Simulation summary

According to PBEsol, Ba3In4O9 (R-3, rhombohedral) has a mean atomic volume of 15 Å3/atom.

At the OFR2 level, ZnInAlS4 (I-4, tetragonal) shows a mean atomic volume of 22 Å3/atom.

According to r2SCAN, VIr3 (P6_3/mmc, hexagonal) has a mean atomic volume of 14 Å3/atom. In the lab, VIr3 (Pm-3m) shows a volume of 13.85 Å³/atom (diffraction).

According to MACE-MPA-0+D3(BJ) (machine-learned potential), KAlO2 (Pna2_1, orthorhombic) has a mean atomic volume of 15 Å3/atom. In the lab, KAlO2 (Pbca) shows a volume of 14.35 Å³/atom (300 K, diffraction).

At the PET-OMat-S (machine-learned potential) level, AuInSn2 (P4/mmm, tetragonal) shows a mean atomic volume of 25 Å3/atom.

According to r2SCAN, SrLuSb (I4/mmm) has a mean atomic volume of 32 Å3/atom.

According to rVV10, Zn4BiTeSBr (I-4m2, tetragonal) has a mean atomic volume of 24 Å3/atom.

At the optB88-vdW level, BaPtSb2 (P2/m, monoclinic) shows a mean atomic volume of 30 Å3/atom.

At the PBEsol level, SiGe (R-3m, rhombohedral) shows a mean atomic volume of 21 Å3/atom.

According to PBEsol, Hg5S2Te3 (I-4m2, tetragonal) has a mean atomic volume of 31 Å3/atom.

According to LDA, CoSn2 (I4/mcm) has a mean atomic volume of 17 Å3/atom. Experiment gives it a volume of 18.42 Å³/atom (diffraction).

At the optB88-vdW level, KPdS6Br (P312, trigonal) (remark: doubtful: it relaxed to a cell whose proportions differ from the given one's by over 8%) shows a mean atomic volume of 27 Å3/atom.

At the r2SCAN level, HgGa4Sb4Te (R3m, rhombohedral) shows a mean atomic volume of 30 Å3/atom.

At the MACE-MPA-0 (machine-learned potential) level, Zn2GeO4 (Cmmm, orthorhombic) shows a mean atomic volume of 11 Å3/atom. Experiment gives Zn2GeO4 (R-3) a volume of 13.41 Å³/atom (diffraction).

According to r2SCAN, VW2B2 (P4/mbm) has a mean atomic volume of 11 Å3/atom.

According to GFN1-xTB (tight binding), Ge13C (I-4m2) (-1% biaxial strain in the (001) plane) has a mean atomic volume of 22 Å3/atom.

At the PBEsol level, Pb3SnSe2Te2 (R3m) shows a mean atomic volume of 30 Å3/atom.

According to r2SCAN, Au3Rh (Pm-3m, cubic) has a mean atomic volume of 17 Å3/atom.

According to r²SCAN-L, V3Mo (Fm-3m, cubic) has a mean atomic volume of 14 Å3/atom.

According to PET-MAD-S 1.6 (machine-learned potential), TiVTa6 (P4/mmm, tetragonal) has a mean atomic volume of 17 Å3/atom.

At the vdW-DF3-opt1 level, BaNiRhGe2 (I-4m2, tetragonal) shows a mean atomic volume of 20 Å3/atom.

At the GFN1-xTB (tight binding) level, anatase TiO2 (I41/amd) (+1.6% uniaxial strain along [001]) shows a mean atomic volume of 10 Å3/atom. In the lab, unstrained TiO2 (I41/amd) shows a volume of 12.01 Å³/atom (diffraction).

At the rev-vdW-DF2 level, 2H-WS2 (P63/mmc) shows a mean atomic volume of 18 Å3/atom. As measured, it has a volume of 17.68 Å³/atom (diffraction).

At the HSE06 level, CdZn3Se3Te (Pmm2) (+2.4% uniaxial strain along [010]) shows a mean atomic volume of 26 Å3/atom.

At the optB86b-vdW level, Hf2ZrN2 (R-3m, rhombohedral) shows a mean atomic volume of 14 Å3/atom.

At the PET-OMAD-S (machine-learned potential) level, TiRu2CN2 (P-3m1, trigonal) shows a mean atomic volume of 10 Å3/atom.

At the r²SCAN+D4+SOC level, KNaF2 (R-3m) shows a mean atomic volume of 23 Å3/atom.

At the HSE06 level, alpha-BiFeO3 ((0001) plane strained biaxially by -1%) shows a mean atomic volume of 12 Å3/atom. In the lab, unstrained BiFeO3 (R3c) shows a volume of 12.46 Å³/atom (298 K, diffraction).

According to optPBE-vdW, Mo3Ru (Immm) has a mean atomic volume of 16 Å3/atom.

At the TM level, rock-salt LaO (Fm-3m) shows a mean atomic volume of 17 Å3/atom.

At the LDA level, Li2BaSe2 (P-3m1, trigonal) shows a mean atomic volume of 24 Å3/atom.

At the HSE06 level, Cu2Lu2STe3 (C2, monoclinic) shows a mean atomic volume of 25 Å3/atom.